1. silver: revPBE volume 18.7 Å³ per atom [measured: volume = 17.06 Å³/atom (diffraction)]
2. rhombohedral GaAuSeTe in No. 160, +1% (0001) biaxial strain: SevenNet-0 (machine-learned potential) energy relative to the unstrained cell 1.496 meV/atom, mean in-plane stress, positive in tension 0.825 GPa
3. orthorhombic NbTi in No. 59: WC calculated band gap 0.00 eV
4. monoclinic In3Al5P2As2Sb4 in No. 8: revPBE+D3(BJ) calculated smallest direct gap 0.545 eV
5. orthorhombic tin dioxide in No. 56: r2SCAN volume 18.1 Å³ per atom [measured: SnO2 (P42/mnm): volume = 11.91 Å³/atom (diffraction)]
6. rhombohedral CrTi4N5 in No. 166, under an applied pressure of 12 GPa: PBE net magnetic moment 0.20 μB per atom
7. WP in P-6m2, -3% biaxial strain in the (0001) plane: PBE (remark: without LO-TO splitting) highest zone-center phonon frequency 417 cm⁻¹
8. orthorhombic VSbO2Se2 in No. 65: PBEsol net magnetic moment 0.00 μB per atom
9. w-boron nitride in No. 186: PBE mean electron effective mass 0.42 electron masses
10. AlBN2 in Pmm2: rev-vdW-DF2 lattice constant a 2.768 Å, lattice constant b 6.260 Å, lattice constant c 5.022 Å, density 2.511 g/cm³, mean distance to the nearest neighbour 1.541 Å
11. Pd2Ni2GeSi3 in Pm, +0.75% biaxial strain in the (010) plane: MACE-MPA-0 (machine-learned potential) energy relative to the unstrained cell 0.747 meV/atom, mean in-plane stress, positive in tension 1.159 GPa
12. tetragonal ordered GaP0.5As0.5 in No. 115: LDA elastic Debye temperature 387.3 K
13. trigonal ordered CdS0.625Se0.375 in No. 156: PBEsol calculated band gap 0.62 eV
14. tetragonal NiMnCoFe3 in No. 99, [001], [110] shear strain component = +3.6%: LDA mean distance to the nearest neighbour 2.364 Å, shortest distance from Ni to its first shell of neighbours 2.394 Å, longest distance from Ni to its first shell of neighbours 2.505 Å
15. Pb5STe4 in I4/mmm, at 3 GPa: PET-MAD-S 1.6 (machine-learned potential) volume 31.4 Å³ per atom
16. InTe, sheet: PBE ionization potential 5.03 eV